At the r²SCAN+rVV10 level, the (001) surface of rutile SnO2 in P42/mnm (4.9 Å film) (remark: doubtful: it includes the strain energy of another functional's geometry) shows a surface formation energy of 2.58 J/m^2.
At the DFT (PBEsol) level, the TiTaCoAl3 (010) surface in Amm2, no. 38 (film 3.7 angstroms in thickness) shows an E_vac − E_F of 3.65 eV.
According to MS2, cubic lithium sulphide has a mean atomic volume of 15.2 Å³/atom. Experiment gives Li2S (Fm-3m) a volume of 15.62 Å³/atom (diffraction).
At the DFT (PBE) level, a (001) thin film of Co2GaAs (≈9-Å-thick layer, indices in the ordered crystal's lattice basis) (remark: doubtful) shows an E_vac − E_F of 4.50 eV.